First-principles data

- β-germanium telluride: MACE-MPA-0 (machine-learned potential) V/N 27.1 Å³/atom; vs experiment: volume 27.16 Å³/atom (diffraction)
- BPC2 (P222_1): HSE06@PBE calculated lowest direct bandgap 1.567 eV
- TiMoN2 (P-3m1), (10-10)-oriented surface, 7.4 Å thin film: PBE mean density of states in a window of roughly ±0.2 eV centred on EF 0.595 states/eV per atom
- SnGeSeS3 (Pm): LDA (remark: doubtful: the gap is so narrow that the bands may be inverted) hole effective mass (harmonic mean over directions) 0.693 m_e
- Pb2SnSeTe2 (Imm2), (100)-oriented surface, 6.7 Å thin film: r2SCAN ionization energy 4.31 eV
- AgIn (P-6m2), (11-20)-oriented surface, 6.3 Å thin film: PBEsol vacuum work function 4.01 eV
- In2AlAsSb2 (P3m1), Sb-site S (next to 1 Al and 3 In), 1 out of 8: vdW-DF2 (remark: doubtful: it includes the strain energy of another functional's geometry) substitutional energy -1.11 eV
- FeB-type YNi (Pnma), (010)-oriented surface, 4.1 Å thin film: PBEsol average distance from each atom to its closest neighbor 2.457 Å, slab thickness between the outermost nuclei 2.097 Å, shortest nearest-neighbor distance 2.291 Å
- SnGe (F-43m): r2SCAN+rVV10 V/N 28.5 Å³/atom
- Al2Cu, slab model of the (101) surface, ca. 10 Å thick, outermost copper exchanged for platinum: r2SCAN vacuum work function 4.69 eV
- ordered Hf0.5Ti0.5Si2 (Amm2), neutral Si vacancy (site 2 of 4), 30-atom supercell: rev-vdW-DF2 mean density of states in a window of roughly ±0.4 eV centred on EF 0.284 states/eV per atom
- Li2AgCl3 (Immm), neutral interstitial F, 30-atom cell, μi = μi(pure element): PBEsol formation energy -1.29 eV
- FePtNi2 (Imma), (110)-oriented surface, 4.2 Å thin film: PBEsol mean density of states in a window of roughly ±0.2 eV centred on EF 1.099 states/eV per atom, spin polarization near EF -70.52 %, highest spin magnetic moment among all atomic sites 2.975 Bohr magnetons
- CoNi2, slab model of the (0001) surface, roughly 12 Å in thickness, corresponding to a {111} face of the cubic parent: r2SCAN mean density of states in a window of roughly ±0.2 eV centred on EF 0.963 states/eV per atom, spin polarization near EF -70.12 %, highest spin magnetic moment among all atomic sites 1.927 Bohr magnetons
- Zr2PtSe2S4, nanosheet: MS2 E_vac − E_CBM 4.90 eV
- C11b niobium disilicide (I4/mmm), (001)-oriented surface, 12.2 Å thin film: PW91 mean density of states in a window of roughly ±0.2 eV centred on EF 0.366 states/eV per atom
- ordered Ba0.2Sr0.8 (R-3m), (0001)-oriented surface, 17.2 Å thin film: PBEsol vacuum work function 2.56 eV
- molybdenum disilicide (MoSi2), slab model of the (001) surface, ca. 8 Å thick, outermost silicon exchanged for germanium: optB86b-vdW vacuum work function 4.57 eV
- ZrTiHf4S12, nanosheet: HSE06 E_vac − E_CBM 5.30 eV
- MnCu5 (P2/m): PBE ΔEf 0.08 eV/atom
- titanium disulfide (TiS2) (I4_1/amd), Ti-site Ga, 1 out of 8: PBEsol substitutional energy 3.55 eV
- BiSbSeTe2 (R3m), nanosheet, layer count 1: PET-MAD-S 1.6+D3(BJ) (machine-learned potential) cleaving energy 0.35 J/m2
- Si2CSn (R3m), neutral Sn vacancy, 28-atom supercell: PBE total magnetization of the cell 2 Bohr magnetons, highest spin magnetic moment among all atomic sites 0.243 Bohr magnetons
- RbAu3Se2 (P-3m1), Se-site Bi, 1 out of 12: revPBE+D3(BJ) (remark: doubtful: it includes the strain energy of another functional's geometry) substitutional energy 1.71 eV
- ferrous chloride (FeCl2) (P4_2/mnm), (100)-oriented surface, 14.9 Å thin film: LDA (remark: not the ground state) vacuum work function 5.71 eV
- WAl12 (Im-3), neutral Al vacancy, 26-atom cell: PBEsol mean density of states in a window of roughly ±0.4 eV centred on EF 0.425 states/eV per atom
- Ta4Nb4SiCN4 (C222): PBEsol volumetric mass density 11.06 g/cc, average distance from each atom to its closest neighbor 2.138 Å, unit-cell parameter a 6.306 Å, lattice parameter b 8.855 Å, unit-cell parameter c 6.409 Å, mean bond length at the C site for 6-fold coordination 2.140 Å
- ordered Sn0.75Si0.25 (P-4m2): PET-OMAD-S (machine-learned potential) shear modulus (VRH average) 20.45 GPa, isotropic Young's modulus in the Voigt–Reuss–Hill (VRH) scheme 53.62 GPa, mixing energy relative to Si and Sn in the Fd-3m structure 96.58 meV/atom
- CdZn2Se3 (P3m1), (11-20) surface, 8.3 Å film: PBE surface energy σ 0.25 J/m2
- Mg5ZnO6 (C2/m), neutral Mg vacancy (site 2 of 3), 36-atom supercell: PBE total magnetization of the cell 2 Bohr magnetons, highest spin magnetic moment among all atomic sites 0.247 Bohr magnetons
- ordered Ta0.8Nb0.2C (R-3m): r2SCAN+rVV10 ΔEf -0.73 eV/atom
- wurtzite CdSe (P63mc), (10-10) surface, 3.7 Å film: SevenNet-l3i5 (machine-learned potential) surface energy σ 0.20 J/m2